{"compound": "SrBi2HfS4O2", "space_group": "P1, no. 1", "method": "MACE-MPA-0 (machine-learned potential)", "bulk modulus [GPa]": 33}
{"compound": "ordered Cs0.5Rb0.5Ag3Te0.5S1.5", "space_group": "Cm, no. 8", "method": "HSE06", "bulk modulus [GPa]": 10}
{"compound": "Zr2Ru3NiGe3", "space_group": "Amm2, no. 38", "method": "PBEsol", "bulk modulus [GPa]": 197}
{"compound": "BaTaNb3O6", "space_group": "I4/mmm", "method": "SevenNet-l3i5 (machine-learned potential)", "bulk modulus [GPa]": 172}
{"compound": "Ag2ZnCoTeO6", "space_group": "C2, no. 5", "method": "MACE-MPA-0 (machine-learned potential)", "bulk modulus [GPa]": 69}
{"compound": "ordered Cd0.5Hg0.5Ge0.5Si0.5P2", "space_group": "I-4, no. 82", "method": "HSE06", "bulk modulus [GPa]": 79}
{"compound": "Ni2PtF8", "space_group": "C2/m", "method": "PBEsol", "remark": "not the ground state", "bulk modulus [GPa]": 81}
{"compound": "Fr2Na3LiP2", "space_group": "Pm", "method": "PBEsol", "bulk modulus [GPa]": 17}
{"compound": "AuAgSb", "space_group": "F-43m, no. 216", "method": "PBEsol", "bulk modulus [GPa]": 96}
{"compound": "LaPdSi", "space_group": "I4_1md, no. 109", "method": "PET-OMAD-S (machine-learned potential)", "bulk modulus [GPa]": 95}
{"compound": "Y3MnAl3Ge2", "space_group": "P-62m, no. 189", "method": "SevenNet-0 (machine-learned potential)", "bulk modulus [GPa]": 77}
{"compound": "CsHg2TlTe3Se", "space_group": "P1", "method": "PBEsol", "bulk modulus [GPa]": 13}
{"compound": "YIr3AlB", "space_group": "P6_3/mmc, no. 194", "method": "r2SCAN", "bulk modulus [GPa]": 215}
{"compound": "ordered W0.25Mo0.75P1.5Sb0.5", "space_group": "Cm, no. 8", "method": "PBEsol", "bulk modulus [GPa]": 170}
{"compound": "Mn2Fe4Pt3Ni3", "space_group": "P4mm", "method": "MACE-MPA-0 (machine-learned potential)", "bulk modulus [GPa]": 181}
{"compound": "FrAgSnCl4F2", "space_group": "C2", "method": "HSE06", "bulk modulus [GPa]": 8}
{"compound": "Ga5AlN5P", "space_group": "Cm, no. 8", "method": "PBEsol", "bulk modulus [GPa]": 160}
{"compound": "Sn6SiO8", "space_group": "F-43m, no. 216", "method": "SevenNet-0 (machine-learned potential)", "bulk modulus [GPa]": 25}
{"compound": "Sc2CF2", "space_group": "P-3m1, no. 164", "method": "PET-MAD-S 1.6+D3(BJ) (machine-learned potential)", "bulk modulus [GPa]": 73}
{"compound": "Nb5Al", "space_group": "Cmmm, no. 65", "method": "PBEsol", "bulk modulus [GPa]": 172}
{"compound": "Sr4Pd3AuZn4", "space_group": "Pm, no. 6", "method": "r2SCAN", "bulk modulus [GPa]": 58}
{"compound": "PtAu5Ag4", "space_group": "P4/mmm, no. 123", "method": "PET-OMat-S (machine-learned potential)", "bulk modulus [GPa]": 121}
{"compound": "Ac4Cu4O4Se3S", "space_group": "I4mm, no. 107", "method": "MACE-MPA-0 (machine-learned potential)", "bulk modulus [GPa]": 65}
{"compound": "MgS", "space_group": "I-43m", "method": "PBEsol", "bulk modulus [GPa]": 43, "expt.": "MgS (Fm-3m): bulk modulus = 78.9 GPa (powder, high-pressure equation of state)"}
{"compound": "ScTiAs2", "space_group": "C2/m", "method": "PET-MAD-S 1.6 (machine-learned potential)", "bulk modulus [GPa]": 93}
{"compound": "ordered Mg0.25Cd0.5Zn0.25O", "space_group": "Cmmm, no. 65", "method": "BLYP+D3", "bulk modulus [GPa]": 107}
{"compound": "Li2AgMnCl6", "space_group": "P1, no. 1", "method": "PET-OMat-S (machine-learned potential)", "bulk modulus [GPa]": 19}
{"compound": "Rb2GeClBr3", "space_group": "Immm, no. 71", "method": "PET-MAD-S 1.6 (machine-learned potential)", "bulk modulus [GPa]": 19}
{"compound": "AlGa2PAs2", "space_group": "C2/m, no. 12", "method": "r2SCAN", "bulk modulus [GPa]": 87}
{"compound": "ordered Hf0.5Ti0.5ZrO", "space_group": "Pm, no. 6", "method": "PBEsol", "bulk modulus [GPa]": 180}
{"compound": "ScAl2Si", "space_group": "I-4m2, no. 119", "method": "PET-MAD-S 1.6 (machine-learned potential)", "bulk modulus [GPa]": 90}
{"compound": "KIrF6", "space_group": "R-3m", "method": "SevenNet-0 (machine-learned potential)", "bulk modulus [GPa]": 17}